Simulation summary

At the r2SCAN meta-GGA level, trigonal BaLaPd2Sb2(11-20) surface (P-3m1) (9.1 Å thick layer) shows a calculated E_gap of 0.0 eV.

At the GW (G₀W₀@r²SCAN) level, monoclinic Sc5Ga2N7 (C2/m) shows a calculated E_gap of 1.7 eV.

At the r2SCAN meta-GGA level, a Sc dopant on a Ru site in K2NiF4-type Sr2RuO4 (sublattice concentration 1/5) shows a DOS within ~0.4 eV of EF of 0.418 states/eV per atom.

At the rev-vdW-DF2 level, monoclinic Sr5Ca2(110) surface (C2/m) (10.6 Å thick layer) shows a DOS within ~0.2 eV of EF of 1.326 states/eV per atom.

At the HSE06 hybrid DFT level, orthorhombic Cd3Zn2S5(100) surface (Imm2) (4.0 Å thick layer) shows a calculated minimum direct band gap of 3.342 eV.

At the DFT (PBEsol) level, triclinic Cu2ZnGeTeSe3 (P1) shows a mean atomic volume of 23 Å^3/atom.

According to optB88-vdW, the (010) surface of SrCa2Te3 (Immm) (16.1 Å film) has an EA of 3.0 eV.

According to r²SCAN+SOC, the (100) surface of PdAu4In (C2/m) (17.4 Å film) (remark: doubtful: it includes the strain energy of another functional's geometry) has a γ_surf of 1.1 J m⁻².

According to optB88-vdW, rhombohedral Ca2BiSb (R3m) has a DOS within ~0.4 eV of EF of 0.218 states/eV per atom.

At the HSE06 hybrid DFT level, LaCrCl5F (I4mm) shows a net magnetic moment μ of 0.4 μB/atom.

According to r2SCAN meta-GGA, hexagonal RhAl2(10-10) surface (P-62m) (12.3 Å thick layer) has a mean NN distance of 2.524 angstrom, a z_max − z_min of the slab's atomic positions of 10.78 angstrom and a shortest interatomic distance of 2.448 angstrom.

According to HSE06 hybrid DFT, a Fe dopant on a Cu site in trigonal Mg3Y3Cu2Zn (P31m) (sublattice concentration 1/6) has a DOS within ~0.4 eV of EF of 0.599 states/eV per atom.

According to TASK, the (010) surface of Pb2SnS3 (Imm2) (8.8 Å film) has an E_vac − E_VBM of 3.5 eV.

According to r2SCAN meta-GGA, a Sn dopant on an As site (next to 3 Ga and 1 In) in monoclinic InGa3N2As2 (Pm) (sublattice concentration 1/8) has a DOS within ~0.4 eV of EF of 0.119 states/eV per atom.

According to r2SCAN meta-GGA, monoclinic Ba3Sr3S2Te2Se2 (P2/m) has an effective mass of electrons of 0.40 m_0.

At the HSE06 hybrid DFT level, a neutral O vacancy (site 1 of 2) in BaSrW2O8 (I-4m2) (36-atom cell) shows a calculated largest spacing between adjacent energy levels near the Fermi level of 3.275 eV and a calculated occupied-unoccupied gap of 3.275 eV.

According to HSE06 hybrid DFT, the (100) surface of FeIr2 (C2/m) (14.0 Å film) (remark: not the ground state) has a calculated E_gap of 0.0 eV.

According to HSE06 hybrid DFT, the (110) surface of Li8Pb3 (C2/m) (8.1 Å film) (remark: doubtful: it includes the strain energy of another functional's geometry) has a γ_surf of 0.8 J m⁻².

At the HSE06 hybrid DFT level, tetragonal Rb2AgCuBr4Cl2 (I4/mmm) shows a calculated largest spacing between adjacent energy levels near the Fermi level of 2.543 eV.

At the r2SCAN meta-GGA level, an Al dopant on an In site in orthorhombic In2Ga2P3As (Amm2) (sublattice concentration 1/8) shows an a-axis length of 4.029 angstrom, a b of 8.033 angstrom, a length of lattice vector c of 11.46 angstrom, a ⟨dNN⟩ (dopant site, 4-fold coordination) of 2.405 angstrom and a relative change in volume per atom of -1.434 %.

According to r²SCAN+D3(BJ), diaspore-type HGaO2(010) surface (7.4 Å thick layer) (remark: doubtful: it includes the strain energy of another functional's geometry) has a γ_surf of 1.6 J m⁻².

According to r²SCAN+D3(BJ), monoclinic InAl4AsSb3P (Cm) (remark: doubtful: it includes the strain energy of another functional's geometry) has a mixing energy relative to InAl4AsSb4 and InAl4AsP4 in the Imm2 structure of 31.70 meV/atom.

According to HSE06+D3(BJ), a two-dimensional (2D) nanosheet of rhombohedral Sn2Se3 (R-3m) (3 ML) has a calculated E_gap of 0.0 eV.

At the MS1 level, a sheet of As2Se3 (P-3m1) (2 layers) shows a harmonic average of the effective mass of holes over crystal directions of 0.606 m_0.

At the HISS level, a two-dimensional (2D) nanosheet of monoclinic In2TeSe (Cm) (2 ML) (remark: doubtful) shows an EA of 3.8 eV.

At the r²SCAN+D4 level, orthorhombic InB3P2As2 (Amm2) (remark: doubtful: the average over energy may be far from the value at the Fermi level itself, and can even change the other way) shows a DOS within ~0.4 eV of EF of 0.041 states/eV per atom.

At the LAK level, a Ca dopant on a Mg site (site 3 of 3) in monoclinic Mg5P8 (C2/m) (sublattice concentration 1/10) (remark: doubtful: it includes the strain energy of another functional's geometry) shows a substitution energy of -1.3 eV.

At the r2SCAN meta-GGA level, a P dopant on a Sb site (site 3 of 3) in monoclinic Ga2AlAsSb2 (P2) (sublattice concentration 1/8) shows a substitution energy of -0.5 eV.

As measured, SiO2 (rutile-type (stishovite), P42/mnm) has a bulk modulus of 302 GPa (ultrasonic interferometry). According to vdW-DF3-opt2, beta-cristobalite SiO2 (I-42d) has a B0 of 26 GPa.

At the PET-OMat-S (machine-learned potential) level, hexagonal Ru2CoNi(11-20) surface (P-6m2) (3.9 Å thick layer) shows a γ_surf of 2.7 J m⁻².

According to DFT-LDA, a neutral Ca vacancy (site 2 of 2) in monoclinic Ca2MnSnSe4 (P2/m) (32 atoms/cell) (remark: doubtful) has a cell spin magnetic moment of 18 μ_B.

At the HSE06 hybrid DFT level, a slab cut parallel to the (110) plane of MgCo3Al2 (approx. thickness 8 Å, In instead of the outermost Al) shows a DOS within ~0.2 eV of EF of 0.242 states/eV per atom, a spin polarization near EF of 24.23 % and a largest atomic spin magnetic moment of 1.955 μ_B.